DFT results

crystal & space group & case & method & remark & computed bandgap energy [eV] & measured \\
\hline
MgB$_{2}$GeN$_{4}$ & I$\bar{4}$2m, no. 121 & at 4 GPa & M06-2X & - & 7.34 & - \\
Ta$_{2}$Ru$_{2}$RhCo$_{3}$ & C2/m, no. 12 & - & HISS+SOC & - & 0.00 & - \\
TaW$_{5}$ & Cmmm, no. 65 & - & PBEsol+SOC & - & 0.00 & - \\
scheelite-type SrMoO$_{4}$ & - & -0.75% biaxial strain in the (001) plane & sX-LDA & - & 5.06 & - \\
In$_{4}$NPAs$_{2}$ & P$\bar{4}$2m, no. 111 & - & DFT-LDA & - & 0.00 & - \\
Si2GeSn & R3m & +2.4% biaxial strain in the (0001) plane & HSE06 hybrid DFT & - & 0.30 & - \\
AlB$_{2}$P$_{3}$ & P3m1, no. 156 & - & HSE03 & doubtful & 0.31 & - \\
Bi6WO12 & R-3 & - & DFT-LDA & - & 2.31 & - \\
TiSi4TaC6 & P3m1 & - & HSE06 hybrid DFT & - & 0.00 & - \\
ordered Sn$_{0.6}$Si$_{0.3}$Ge$_{0.1}$ & R3m, no. 160 & +1% uniaxial strain along [11-20], other dimensions held & r2SCANh & - & 0.20 & - \\
MgYPdCu & F-43m & - & HSE06 hybrid DFT & - & 0.00 & - \\
Pd$_{3}$Zn & Pm$\bar{3}$m, no. 221 & +1.5% biaxial strain in the (001) plane & DFT-LDA & - & 0.00 & - \\
AgCoSe$_{2}$ & C2/m, no. 12 & - & HSE06 hybrid DFT & - & 0.58 & - \\
LuTi$_{2}$Ga$_{4}$ & I4/mmm, no. 139 & +3.6% uniaxial strain along [001] & GGA-PBEsol & - & 0.00 & - \\
AlVO4 & F-43m & - & GGA-PBEsol & - & 3.37 & - \\
3R-MoTe2 & R3m & - & PBE0 & - & 1.89 & MoTe2 (2H, P63/mmc): band gap = 0.88 eV (300 K, infrared measurement at ambient conditions) \\